Computed values

HfZr$_3$O$_8$ [Pmm2, No. 25]
functional: MACE-MPA-0+D3(BJ) (machine-learned potential)
V/N: 13.0 Å³/atom

YZn$_5$ [P6/mmm, No. 191]
functional: DFT (PBEsol)
V/N: 16.1 Å³/atom
observed: volume = 17.00 Å³/atom (diffraction)

TiMoNi$_2$Si$_4$ [P2/m, No. 10]
functional: MACE-MPA-0 (machine-learned potential)
V/N: 13.2 Å³/atom

calcium chloride [R$\bar{3}$m, No. 166]
functional: PET-OMAD-S+D3(BJ) (machine-learned potential)
V/N: 25.5 Å³/atom
observed: CaCl2 (Pnnm): volume = 28.09 Å³/atom (diffraction)

CaCu5-type SrCu$_5$
functional: DFT (LDA)
V/N: 14.8 Å³/atom
observed: volume = 16.21 Å³/atom (diffraction)

beta-silicon nitride
functional: DFT (PBEsol)
V/N: 10.5 Å³/atom
observed: volume = 10.39 Å³/atom (200 K, diffraction)

AlBN2 [Pm], +2.4% biaxial strain in the (001) plane
functional: rev-vdW-DF2
V/N: 9.9 Å³/atom

delta2-molybdenum mononitride, +0.5% isotropic strain within the (0001) plane
functional: DFT (PBEsol)
V/N: 9.9 Å³/atom
observed: unstrained MoN (P63mc): volume = 10.01 Å³/atom (diffraction)

BiPO4 [Cmmm]
functional: DFT (PBEsol)
V/N: 11.6 Å³/atom
observed: BiPO4 (P21/m): volume = 13.44 Å³/atom (diffraction)

CdZnS$_2$ [P3m1, No. 156]
functional: SevenNet-l3i5 (machine-learned potential)
V/N: 23.1 Å³/atom

indium [I$\bar{4}$3d, No. 220], -2% isotropic strain within the (001) plane
functional: DFT (LDA)
V/N: 24.8 Å³/atom
observed: unstrained In (I4/mmm): volume = 26.14 Å³/atom (diffraction)

Sn$_2$Ge$_5$Si [Ama2, No. 40]
functional: GFN1-xTB (tight binding)
V/N: 25.7 Å³/atom

Sc$_3$YGaN$_5$ [R3m, No. 160]
functional: DFT (PBE)
V/N: 11.8 Å³/atom

2H delafossite YCuO$_2$
functional: DFT (r2SCAN)
V/N: 15.3 Å³/atom

ZrTiO4 [P-4m2], at 2 GPa
functional: rigid-ion Morse (force field)
V/N: 11.1 Å³/atom

SnGeO$_4$ [Cmmm, No. 65]
functional: PET-OMat-S+D3(BJ) (machine-learned potential)
V/N: 11.0 Å³/atom

rutile-type zirconia, -1.5% isotropic strain within the (001) plane
functional: PET-OMat-S+D3(BJ) (machine-learned potential)
V/N: 12.6 Å³/atom
observed: unstrained ZrO2 (P21/c): volume = 11.72 Å³/atom (diffraction)

wurtzite BeTe [P63mc], +0.75% uniaxial strain along [11-20]
functional: PBE+SOC
V/N: 22.6 Å³/atom

TiPd$_2$Mg [P4/mmm, No. 123]
functional: DFT (PBE)
V/N: 16.3 Å³/atom

ScAlO3 [Cm], -1% biaxial strain in the (100) plane
functional: DFT (PBE)
V/N: 11.4 Å³/atom
observed: unstrained ScAlO3 (Pnma): volume = 9.30 Å³/atom (293 K, diffraction)

Zn3As2S2Cl8 [C2/m], at 1 GPa
functional: SevenNet-l3i5 (machine-learned potential)
V/N: 23.5 Å³/atom

LuAl$_3$O$_6$ [R3, No. 146]
functional: DFT (r2SCAN)
V/N: 9.5 Å³/atom

wurtzite lithium bromide
functional: DFT (r2SCAN)
V/N: 25.3 Å³/atom
observed: LiBr (Fm-3m): volume = 20.81 Å³/atom (diffraction)

WMo$_3$S$_6$Se$_2$ [Pm, No. 6], [010] axis strained uniaxially by -1%
functional: PBE+D3(BJ)
V/N: 17.8 Å³/atom

TaNbP$_2$ [Imm2, No. 44], +1% isotropic strain within the (100) plane
functional: PET-OMat-S+D3(BJ) (machine-learned potential)
V/N: 15.7 Å³/atom

Ga$_3$AlP$_4$ [Cm, No. 8]
functional: DFT (PBE)
V/N: 20.9 Å³/atom

tungsten
functional: revPBE
V/N: 16.4 Å³/atom
observed: volume = 15.85 Å³/atom (diffraction)

Ga2S2Te [I41md], -1.2% biaxial strain in the (001) plane
functional: DFT (PBEsol)
V/N: 25.0 Å³/atom

Hg3S2Se [P3m1], at 3 GPa
functional: DFT (PBEsol)
V/N: 25.4 Å³/atom

Na$_2$Te$_3$ [Cmce, No. 64]
functional: PBE+D3(BJ)
V/N: 30.4 Å³/atom

Sn$_2$GeAs$_4$ [P2$_1$/m, No. 11]
functional: PET-OMAD-S (machine-learned potential)
V/N: 29.1 Å³/atom

Ta$_3$NbO$_{10}$ [Pm, No. 6]
functional: PET-MAD-S 1.6+D3(BJ) (machine-learned potential)
V/N: 13.8 Å³/atom